Simulation summary

Task: estimate the DFT-r2SCAN result for a neutral As vacancy (site 2 of 2) in La5YAs6 (space group C2/m) (36-atom cell).
Answer: density of states within about 0.4 eV of the Fermi level 0.246 states/eV per atom

Q: What does HSE12 give for BaZnO2 (010) (space group Pna2_1, #33) (3.7 Å thin film)?
A: The calculated smallest direct gap is 3.773 eV.

Q: What does rMS-RPBEl give for ordered Hf0.75Zr0.25O2 (space group Pm, #6)?
A: The onset of strong absorption (10 per μm) is 5.189 eV, the reflectance at 589 nm is 17.34 %, the refractive index at 589 nm is 2.427, the extinction coefficient at 589 nm is 0.000, the refractive index at 193 nm is 3.231 and the extinction coefficient at 193 nm is 0.965.

Q: What does DFT-PBEsol give for a neutral Ni vacancy (site 2 of 3) in Y2Ni4ZnAs3 (space group P-4m2, #115) (pure-element reservoirs, 30-atom supercell)?
A: The defect formation energy is 0.8 eV.

Q: What does DFT-r2SCAN give for Cr substituting for W in MnWN2 (space group P63/mmc) (1 in 8) (remark: doubtful)?
A: The net spin moment of the cell is 25.2 μB.

Task: estimate the DFT-r2SCAN result for Ni2AgAl3 (11-20) (space group P3m1, #156) (4.2 Å thin film).
Answer: mean distance to the nearest neighbour 2.437 Å, distance between the film's outermost nuclei 2.917 Å and shortest distance between two atoms 2.281 Å

Q: What does TASK give for Mg3AgCu2 (110) (space group P4/mmm, #123) (6.6 Å thin film) (remark: doubtful)?
A: The density of states within about 0.2 eV of the Fermi level is 0.442 states/eV per atom.

Task: estimate the HISS result for the (100) surface of SrAg2GaSi (space group I4mm) (6.7 Å film) (remark: doubtful: it includes the strain energy of another functional's geometry).
Answer: surface energy 1.0 J/m²

Task: estimate the DFT-r2SCAN result for a neutral O vacancy (site 5 of 6) in Zn3InFeO6 (space group R3m, #160) (pure-element reservoirs, 33-atom supercell) (remark: not the ground state; doubtful: it includes the strain energy of another functional's geometry).
Answer: defect formation energy 4.4 eV

Q: What does HSEsol give for ceria (CeO2) (space group Fm-3m, #225)?
A: The calculated widest gap near the Fermi level is 3.571 eV and the calculated gap between filled and empty levels is 3.571 eV.
Experimentally, CeO2 (Fm-3m) has a band gap of 3.2 eV (bulk).

Task: estimate the DFT-HSE06 result for a Ru dopant on an Al site (15-fold site) in Fe3Al2Si3 (space group P-1, #2) (1 in every 8 substituted).
Answer: calculated widest gap near the Fermi level 0.588 eV and calculated gap between filled and empty levels 0.000 eV
Experimentally, undoped Fe3Al2Si3 (P-1) has a band gap of 0.18 eV (polycrystal, Arrhenius plot of resistivity).

Q: What does mTASK give for IrSnSe (001) (space group P2_1/c, #14) (8.9 Å thin film)?
A: The work function is 4.5 eV.

Q: What does DFT-HSE06 give for the (100) surface of FrAuSe (space group Cmcm) (7.3 Å film)?
A: The electron affinity is 2.2 eV.

Q: What does r2SCAN+SOC give for an Ag dopant on an Y site in ThSi2-type YSi2 (1 in every 18 substituted) (remark: doubtful: it includes the strain energy of another functional's geometry)?
A: The substitution energy is 4.1 eV.

Task: estimate the DFT-HSE06 result for Cl substituting for O (site 1 of 2) in Ba2SrO3 (space group Fddd) (1 in 12) (remark: doubtful: it includes the strain energy of another functional's geometry).
Answer: substitution energy 2.2 eV

Task: estimate the revPBE0 result for MgSiO3 post-perovskite.
Answer: calculated widest gap near the Fermi level 7.907 eV and calculated gap between filled and empty levels 7.907 eV
Measurements on MgSiO3 (enstatite, Pbca) find a band gap of 8.8 eV (300 K, normal-incidence specular reflectance).